{"compound": "Y2Tc2O7 (yttrium technetium oxide)", "space_group": "Fd-3m, cubic", "method": "r²SCAN", "largest atomic moment [μB]": 1.70, "magnetisation [T]": 0.00, "lead of parallel spins over the best other order [meV per magnetic atom]": -49}
{"compound": "U3TiSb5 (uranium titanium antimonide)", "space_group": "P63/mcm, hexagonal", "method": "GGA-PBEsol", "largest atomic moment [μB]": 2.19, "magnetisation [T]": 0.43, "size of the spin polarisation at Fermi level [%]": 86, "lead of parallel spins over the best other order [meV per magnetic atom]": 27}
{"compound": "Cs2CoO3 (cesium cobalt oxide)", "space_group": "C2/m, monoclinic", "method": "r2SCAN+U", "largest atomic moment [μB]": 2.84, "magnetisation [T]": 0.00, "lead of parallel spins over the best other order [meV per magnetic atom]": -299}
{"compound": "Zr2Mn2N (zirconium manganese nitride)", "space_group": "P-3m1, trigonal", "method": "r2SCAN+rVV10", "largest atomic moment [μB]": 3.84, "magnetisation [T]": 0.00, "size of the spin polarisation at Fermi level [%]": 0.0, "lead of parallel spins over the best other order [meV per magnetic atom]": -80}
{"compound": "Cr3ReB2 (chromium rhenium boride)", "space_group": "Pmc21, orthorhombic", "method": "r²SCAN", "largest atomic moment [μB]": 0.85, "magnetisation [T]": 0.00, "size of the spin polarisation at Fermi level [%]": 0.0, "lead of parallel spins over the best other order [meV per magnetic atom]": -2}
{"compound": "LiMn3N", "space_group": "Pm-3m", "method": "r²SCAN", "largest atomic moment [μB]": 3.24, "magnetisation [T]": 0.00, "size of the spin polarisation at Fermi level [%]": 0.0, "lead of parallel spins over the best other order [meV per magnetic atom]": -38}
{"compound": "NiCO3", "space_group": "R-3c", "experiment": "ordered moment = 1.9 μB (for Ni, at 4.5 K, by neutron diffraction, on a powder)", "method": "r2SCAN+U", "largest atomic moment [μB]": 1.72, "magnetisation [T]": 0.00, "lead of parallel spins over the best other order [meV per magnetic atom]": -4}
{"compound": "CoF4", "space_group": "R-3", "method": "r2SCAN+U", "largest atomic moment [μB]": 3.17, "magnetisation [T]": 0.00, "lead of parallel spins over the best other order [meV per magnetic atom]": -2}